DFT results

Within DFT (PBE), RhCo4Ni (Cm) is found to have a volume of 12 Å³ per atom.

GeHf2N4 (P2_1/m) was studied in DFT (PBEsol), where its computed electronic band gap equals 1.5 eV.

Hf3ZrTi2N6 (P-1) was studied in r2SCAN meta-GGA, where its formation energy from the elements equals -1.9 eV per atom.

CdAl7 (P4/mmm) was studied in DFT (PBEsol), where its density equals 3.679 g cm⁻³, its mean nearest-neighbour distance equals 2.849 Å, its cell parameter a equals 5.789 Å, its lattice parameter c equals 4.058 Å and its mean bond length between the Cd site and its 12 nearest neighbours equals 2.911 Å.

ordered Na0.25Li0.75H (Pmmm) was studied in HSE06@PBE, where its computed lowest direct band-gap energy E_dir equals 4.530 eV.

silicon(IV) oxide (P6_422) was studied in DFT (PBEsol), where its cell parameter a equals 5.080 Å, its lattice parameter c equals 5.559 Å, its density equals 2.409 g cm⁻³, its mean nearest-neighbour distance equals 1.615 Å, its shortest center-to-vertex distance in the O coordination polyhedron equals 1.615 Å and its largest O–ligand distance in the first coordination shell equals 1.615 Å. Measurements on it find a = 5.01, c = 5.446 Å (β-quartz) and a density of 2533 kg/m³ (β-quartz, high-temperature phase).

Within DFT (PBE), titanium orthosilicate (I4_1md) (at the lattice parameters of GeSiO4) is found to have a lowest zone-center optical phonon frequency (negative if imaginary) of 26.14 cm^-1, an average high-frequency dielectric constant of 5.739 and an orientationally averaged refractive index in the long-wavelength limit of 2.396.

A freestanding sheet of copper monoxide was studied in HSE06 hybrid DFT (remark: doubtful: this k-mesh is coarse for a metal), where its work function equals 4.9 eV.

Within MACE-MPA-0 (machine-learned potential), Th2FeN3 (Immm) is found to have a G_Hill of 82.65 GPa, a VRH Young's modulus of 215.2 GPa, a highest Gamma-point phonon wavenumber of the calculated cell of 573.0 cm^-1, a polycrystalline Poisson's ratio ν (Hill average) of 0.302, a longitudinal wave velocity of the polycrystalline aggregate of 5.174 km s⁻¹ and a transverse wave speed cT in a polycrystalline solid of 2.757 km s⁻¹.

Within DFT (PBEsol), HfSiC2 (P3m1) (38% unlike-species pairs, P3m1 ordering) is found to have an energy per atom referenced to the P3m1-ordered phase with 25% unlike pairs of 24.90 meV per atom.

Within DFT (PBEsol), HfSn3O8 (P-42m) is found to have a formation energy from the elements of -2.1 eV per atom.

scheelite sodium rhenate(VII) (at the lattice parameters of AgReO4) was studied in DFT (PBE), where its G_Hill equals 7.50 GPa, its VRH Young's modulus equals 20.20 GPa, its elastic tensor component C11 equals 38.30 GPa, its elastic tensor component C12 equals 3.11 GPa and its elastic tensor component C13 equals 20.42 GPa.

Within r2SCAN meta-GGA, TiC2O6 (C222) is found to have a lowest zone-center optical phonon frequency (negative if imaginary) of -108.2 cm^-1.

InGa5As6 (P3m1) was studied in DFT (PBEsol), where its formation energy from the elements equals -0.3 eV per atom.

Within SevenNet-0 (machine-learned potential), antiperovskite MgCNi3 (under 12 GPa) is found to have a volume of 10 Å³ per atom.

Within DFT (PBEsol), Cu2ScGaO4 (P-3m1) is found to have a computed electronic band gap of 0.9 eV.

InGe2BiSe5 (P3m1) was studied in rev-vdW-DF2, where its density equals 6.251 g cm⁻³, its mean nearest-neighbour distance equals 2.738 Å, its cell parameter a equals 4.000 Å, its lattice parameter c equals 16.56 Å and its mean bond length between the In site and its 6 nearest neighbours equals 2.818 Å.

carbon (Fmmm) was studied in rVV10, where its lowest zone-center optical phonon frequency (negative if imaginary) equals 861.1 cm^-1.

Within PET-OMat-S (machine-learned potential), Lu2Zn17 (R-3m) is found to have a volume of 16 Å³ per atom. In experiments on Lu2Zn17 (R-3m), the volume is 15.85 Å³/atom (diffraction).

Within DFT-LDA, iodine(III) fluoride (Cmc2_1) (remark: doubtful) is found to have a computed lowest direct band-gap energy E_dir of 1.300 eV.

Within MACE-MPA-0 (machine-learned potential), BaCaRu2O6 (Imm2) (remark: without LO-TO splitting) is found to have an ω_max(Γ) of 570 cm^-1.

SrMg2N2 (P4mm) (-1% strain applied along the [100] axis) was studied in AM05, where its volume equals 16 Å³ per atom.

Within r2SCAN meta-GGA, LiNbO3-type manganese metatitanate (+3% biaxial strain parallel to (0001)) is found to have a largest local magnetic moment (spin contribution) of 4.481 μB, an E_strain of 19.88 meV per atom and an average in-plane stress (tensile positive) of 9.940 GPa. In the lab, unstrained MnTiO3 (R3c) shows an ordered moment of 3.9 μB (for Mn, 2 K, neutron diffraction).

Within DFT (PBEsol), trimanganese tellurate (R-3) (remark: not the ground state) is found to have a magnetic moment per atom of 1.5 μB per atom.

Ti2OTeCl2 (Pmm2) was studied in rev-vdW-DF2, where its formation energy from the elements equals -1.6 eV per atom.

Si5C3Ge2 (Cm) (+2.4% strain applied along the [001] axis) was studied in DFT (PBEsol), where its volume equals 14 Å³ per atom.

LaBiAl2O6 (P-3m1) was studied in DFT (PBE), where its reciprocal of the direction-averaged inverse hole effective mass equals 1.991 m₀.

GaAlPAs (Pmm2) (+0.5% biaxial strain parallel to (001)) was studied in DFT-LDA, where its computed lowest direct band-gap energy E_dir equals 1.366 eV.

Within DFT (PBEsol), Cs2InCuO2 (C2/m) (at the lattice parameters of Cs2AgCuO2) is found to have a DOS near EF (about ±0.2 eV) of 0.271 states/eV per atom, a G_Hill of 4.90 GPa, a VRH Young's modulus of 13.53 GPa, a polycrystalline Poisson's ratio ν (Hill average) of 0.380, a longitudinal wave velocity of the polycrystalline aggregate of 2.287 km s⁻¹ and a transverse wave speed cT in a polycrystalline solid of 1.007 km s⁻¹.

Within DFT (PBE), CrNi2Pb3 (I41/amd) is found to have a largest local magnetic moment (spin contribution) of 3.130 μB.

Within PET-OMat-S (machine-learned potential), Zr2NbN3 (Cmmm) is found to have a formation energy from the elements of -1.5 eV per atom.

Within PET-OMat-S (machine-learned potential), ordered NiGe0.5Si0.5 (P2_1) (-1.6% biaxial strain parallel to (001)) is found to have a volume of 12 Å³ per atom.